DFT results

Within r²SCAN, Sr3SnSe (space group Pm-3m) is found to have a Poisson's ratio (Hill average) of 0.225, a longitudinal speed of sound in a polycrystal of 3.900 km/s, a transverse speed of sound in a polycrystal of 2.324 km/s and an elastic Debye temperature of 226.0 K. Within GGA-PBEsol, W3Sn (space group Pm-3n) is found to have a Poisson's ratio (Hill average) of 0.305, a longitudinal speed of sound in a polycrystal of 4.970 km/s, a transverse speed of sound in a polycrystal of 2.632 km/s and an elastic Debye temperature of 344.2 K. Th3P4-type La3S4 was studied in GGA-PBEsol, where its Poisson's ratio (Hill average) equals 0.296, its longitudinal speed of sound in a polycrystal equals 4.940 km/s, its transverse speed of sound in a polycrystal equals 2.658 km/s and its elastic Debye temperature equals 311.6 K. Experimentally, La3S4 (I-43d) has a Debye temperature of 227 K (calorimetric, low-temperature heat capacity). LiNbRuGe (space group F-43m) (in the LiNbRuSi lattice) was studied in r²SCAN, where its Poisson's ratio (Hill average) equals 0.307, its longitudinal speed of sound in a polycrystal equals 6.303 km/s, its transverse speed of sound in a polycrystal equals 3.324 km/s and its elastic Debye temperature equals 463.0 K. Within GGA-PBEsol, MnPb2 (space group I4/mcm) (remark: not the ground state) is found to have a Poisson's ratio (Hill average) of 0.256, a longitudinal speed of sound in a polycrystal of 2.635 km/s, a transverse speed of sound in a polycrystal of 1.509 km/s and an elastic Debye temperature of 177.1 K. Sc6Ga2N (space group Fm-3m) was studied in HSE, where its Poisson's ratio (Hill average) equals 0.225, its longitudinal speed of sound in a polycrystal equals 6.262 km/s, its transverse speed of sound in a polycrystal equals 3.730 km/s and its elastic Debye temperature equals 461.7 K. Within r²SCAN, Ge7C (space group P-43m) is found to have a Poisson's ratio (Hill average) of 0.216, a Vickers hardness (empirical estimate) of 8.949 GPa, a longitudinal speed of sound in a polycrystal of 5.473 km/s, a transverse speed of sound in a polycrystal of 3.294 km/s and an elastic Debye temperature of 401.1 K. CoPt7 (space group Fm-3m) was studied in HISS (remark: doubtful), where its Poisson's ratio (Hill average) equals 0.320, its longitudinal speed of sound in a polycrystal equals 4.519 km/s, its transverse speed of sound in a polycrystal equals 2.325 km/s and its elastic Debye temperature equals 315.4 K. MgNbOsAl (space group F-43m) was studied in r²SCAN, where its Poisson's ratio (Hill average) equals 0.299, its longitudinal speed of sound in a polycrystal equals 5.765 km/s, its transverse speed of sound in a polycrystal equals 3.088 km/s and its elastic Debye temperature equals 411.9 K. lithium tetracyanoborate (space group P-43m) was studied in WC, where its Poisson's ratio (Hill average) equals 0.413, its longitudinal speed of sound in a polycrystal equals 5.538 km/s, its transverse speed of sound in a polycrystal equals 2.133 km/s and its elastic Debye temperature equals 279.8 K. half-Heusler ZrPtPb was studied in GGA-PBEsol, where its Poisson's ratio (Hill average) equals 0.313, its longitudinal speed of sound in a polycrystal equals 4.149 km/s, its transverse speed of sound in a polycrystal equals 2.163 km/s and its elastic Debye temperature equals 256.8 K. Within r²SCAN, MoZn6 (space group Fm-3m) is found to have a Poisson's ratio (Hill average) of 0.294, a longitudinal speed of sound in a polycrystal of 4.887 km/s, a transverse speed of sound in a polycrystal of 2.639 km/s and an elastic Debye temperature of 349.4 K.